Volume, by material and method

### Cu2As (P4/nmm)
| source | value | notes |
|---|---|---|
| GGA-PBEsol | 13.72 Å³/atom | calculated |
| r²SCAN | 13.98 Å³/atom | calculated |
| HSE | 14.24 Å³/atom | calculated |
| experiment | 14.21 Å³/atom | diffraction |

### C18H10F6 (P-1)
| source | value | notes |
|---|---|---|
| rVV10 | 9.956 Å³/atom | calculated |
| r²SCAN+D3(BJ) | 9.954 Å³/atom | calculated |
| DFT-LDA | 9.207 Å³/atom | calculated |
| experiment | 10.45 Å³/atom | 183 K, diffraction |

### NaFePO4 (Pnma)
| source | value | notes |
|---|---|---|
| r²SCAN | 11.03 Å³/atom | calculated |
| r²SCAN+U | 11.1 Å³/atom | calculated |
| r²SCAN+rVV10 | 10.88 Å³/atom | calculated |
| experiment | 11.43 Å³/atom | 296 K, diffraction |
| experiment | 11.12 Å³/atom | diffraction |

### Be2Te7Cl6 (Pnnm)
| source | value | notes |
|---|---|---|
| r²SCAN+rVV10 | 29.31 Å³/atom | calculated |
| experiment | 29.29 Å³/atom | diffraction |

### Bi6Cu3S10I (Pnma)
| source | value | notes |
|---|---|---|
| HSE | 24.25 Å³/atom | calculated |
| GGA-PBE | 24.68 Å³/atom | calculated |
| DFT-LDA | 22.47 Å³/atom | calculated |
| experiment | 23.98 Å³/atom | 296 K, diffraction |

### bcc Li
| source | value | notes |
|---|---|---|
| PBE0 | 20.7 Å³/atom | calculated |
| DFT-LDA | 18.95 Å³/atom | calculated |
| GGA-PBEsol | 20.25 Å³/atom | calculated |
| experiment | 21.61 Å³/atom | 293 K, diffraction |
| experiment | 21.61 Å³/atom | 293 K, diffraction |
| experiment | 21.05 Å³/atom | 20 K, diffraction |
| experiment | 21.63 Å³/atom | 293 K, diffraction |

### Ba4GeAs4 (P-43n)
| source | value | notes |
|---|---|---|
| r²SCAN | 33.97 Å³/atom | calculated |
| r²SCAN+rVV10 | 33.4 Å³/atom | calculated |
| HSE | 33.87 Å³/atom | calculated |
| experiment | 33.56 Å³/atom | diffraction |

### C3H6N8 (P-1)
| source | value | notes |
|---|---|---|
| r²SCAN+rVV10 | 8.22 Å³/atom | calculated |
| PET-OMat-S+D3(BJ) (machine-learned potential) | 8.73 Å³/atom | calculated |
| HSE06+D3(BJ) | 8.583 Å³/atom | calculated |
| experiment | 8.57 Å³/atom | 150 K, diffraction |

### C20H10CoN12 (P-1)
| source | value | notes |
|---|---|---|
| r²SCAN+rVV10 | 11.43 Å³/atom | calculated |
| experiment | 12.17 Å³/atom | 298 K, diffraction |

### InTeBr (P21/c)
| source | value | notes |
|---|---|---|
| optB86b-vdW | 34.66 Å³/atom | calculated |
| r²SCAN+rVV10 | 34.74 Å³/atom | calculated |
| GGA-PBE | 40.68 Å³/atom | calculated |
| experiment | 34.31 Å³/atom | diffraction |

### NiSbS (P213)
| source | value | notes |
|---|---|---|
| DFT-LDA | 16.27 Å³/atom | calculated |
| GGA-PBEsol | 16.74 Å³/atom | calculated |
| GGA-PBE | 17.62 Å³/atom | calculated |
| experiment | 16.95 Å³/atom | diffraction |
| experiment | 17.41 Å³/atom | diffraction |

### body-centered cubic Ag3PO4
| source | value | notes |
|---|---|---|
| HSE | 13.96 Å³/atom | calculated |
| PBE0 | 13.92 Å³/atom | calculated |
| r²SCAN | 13.63 Å³/atom | calculated |
| experiment | 13.68 Å³/atom | diffraction |